BaSrSn<sub>2</sub>N<sub>4</sub> (I-4) (under uniaxial strain of -1% in the [110] direction) was studied in vdW-DF-cx, where its volume equals 17.8 Å³ per atom.
YScIn<sub>2</sub>N<sub>4</sub> (P4mm) (+1% equibiaxial strain in (001)) was studied in vdW-DF3-opt1, where its calculated smallest direct gap equals 0.660 eV.
LaYInCd (F-43m) was studied in MACE-MPA-0 (machine-learned potential), where its shear modulus (Hill average) equals 21.57 GPa, its Young's modulus (Hill average) equals 56.73 GPa, its elastic constant C11 equals 65.13 GPa, its elastic constant C12 equals 44.00 GPa, its elastic constant C44 equals 34.66 GPa and its Poisson's ratio (Hill average) equals 0.315.
ordered In<sub>0.5</sub>Ga<sub>0.5</sub>S (P2<sub>1</sub>/m) was studied in TASK, where its calculated smallest direct gap equals 1.966 eV.
Within PET-MAD-S 1.6 (machine-learned potential), CsNiH (Cmcm) is found to have a volume of 22.7 Å³ per atom.
NbIrGa (P-62m) was studied in PET-OMat-S (machine-learned potential) (remark: without LO-TO splitting), where its top optical phonon equals 246 cm⁻¹.
NaTlSe<sub>2</sub> (R-3m) was studied in r²SCAN, where its volume equals 25.4 Å³ per atom.
Within GGA-PBEsol, RbCdInI6 (P312) is found to have a volume of 44.6 Å³ per atom.
Within DD-r2SCANH, CF<sub>4</sub> phase II (pressurized to 2 GPa) is found to have a calculated smallest direct gap of 17.40 eV.
Within GGA-PBEsol, Zr2Cu3Si (R-3m) is found to have an energy of formation of -0.38 eV per atom.
Hf<sub>2</sub>CrN (P-3m1) was studied in GGA-PBEsol, where its lattice constant a equals 3.111 Å, its lattice constant c equals 13.96 Å, its density equals 12.01 g/cm³ and its mean distance to the nearest neighbour equals 2.380 Å.
Within HSE, Cu2ZnGeSe3Te (Cm) (remark: doubtful) is found to have a calculated band gap of 0.70 eV.
Within r²SCAN, Li3Lu2ScS6 (P-31m) is found to have an energy of formation of -2.05 eV per atom.
Cu7In (Fm-3m) was studied in GGA-PBEsol, where its bulk modulus equals 147 GPa.
FePt2Pd (P4/mmm) was studied in GGA-PBEsol (remark: not the ground state; without LO-TO splitting), where its top optical phonon equals 263 cm⁻¹.
Ba<sub>2</sub>ZrTiO<sub>6</sub> (Fm-3m) (+1.5% [111] uniaxial strain, lateral dimensions fixed) was studied in HSE, where its calculated band gap equals 3.79 eV. Measurements on unstrained Ba2ZrTiO6 (alloy, Pm-3m) find a band gap of 3.3 eV (diffuse reflectance).
Within MACE-MPA-0 (machine-learned potential), ordered GeTe<sub>0.25</sub>Se<sub>1.75</sub> (P3m1) is found to have an elastic Debye temperature of 143.3 K.
AlNbO4 (P2/c) was studied in OFR2 (remark: doubtful), where its hole mass (harmonic mean over directions) equals 2.048 m_e.
Within r²SCAN, Sr<sub>2</sub>La<sub>2</sub>Ag<sub>2</sub>Se<sub>3</sub>S<sub>3</sub> (Cm) is found to have a density of 5.204 g/cm³, a mean distance to the nearest neighbour of 2.831 Å, a lattice constant a of 18.27 Å, a lattice constant b of 4.183 Å, a lattice constant c of 8.634 Å and a β of the conventional cell of 104.3 °.
Within HSE, ZrS (P4/nmm) is found to have a density of states within about 0.2 eV of the Fermi level of 0.506 states/eV per atom.
Rb2CaCl2I2 (I4/mmm) (at 6 GPa) was studied in r2SCAN+D4, where its static permittivity equals 5.4.
TaW (Cmmm) was studied in r²SCAN, where its resistivity at 300 K equals 7.6 μΩ cm.
Within SG4, VIrCo (P6<sub>3</sub>/mmc) is found to have a lowest optical phonon at the zone centre (negative if imaginary) of 121.1 cm⁻¹.
Within HISS+SOC, La<sub>6</sub>AsP<sub>3</sub>Se<sub>2</sub> (C2) (+1.6% equibiaxial strain in (100)) is found to have a density of states within about 0.4 eV of the Fermi level of 0.271 states/eV per atom, an energy relative to the unstrained cell of 5.828 meV/atom and a mean in-plane stress, positive in tension of 2.050 GPa.
Within CHGNet 0.3.0 (machine-learned potential), VAg (P4/nmm) (pressurized to 16 GPa) (remark: doubtful: it relaxed to a cell whose proportions differ from the given one's by over 8%) is found to have a lowest optical phonon at the zone centre (negative if imaginary) of 95.67 cm⁻¹.
Within PBEsol on HSE06 bands + SOC, YSc<sub>2</sub>InN<sub>4</sub> (I-4m2) is found to have a hole mobility at 300 K (in the basal plane) of 162.1 cm²/(V s), a hole mobility at 300 K (along c) of 9.265 cm²/(V s), a hole mobility at 300 K (in the strained plane, on average) of 162.1 cm²/(V s) and a hole mobility at 300 K (normal to the strained plane) of 9.265 cm²/(V s).
Within optB86b-vdW, Mo<sub>2</sub>Al<sub>3</sub> (C2/m) is found to have a calculated band gap of 0.00 eV.
Na<sub>2</sub>AgCl<sub>3</sub> (Immm) ((001) biaxial strain, ε<sub>∥</sub> = +2%, ε<sub>⊥</sub> = 0) was studied in GGA-PBEsol (remark: without LO-TO splitting), where its top optical phonon equals 167 cm⁻¹.
TaNiGa (F-43m) was studied in HSE, where its lowest optical phonon at the zone centre (negative if imaginary) equals 205.5 cm⁻¹.
ordered AlP<sub>0.75</sub>Sb<sub>0.25</sub> (Amm2) (under uniaxial strain of +2% in the [100] direction) was studied in HSE, where its calculated smallest direct gap equals 1.259 eV.
Within HISS, Ni<sub>3</sub>Zn<sub>3</sub>Si (R-3m) is found to have a calculated band gap of 0.00 eV.
Within SOGGA, In<sub>3</sub>Zn<sub>2</sub>Sn (P4/mmm) is found to have a density of states within about 0.2 eV of the Fermi level of 0.431 states/eV per atom.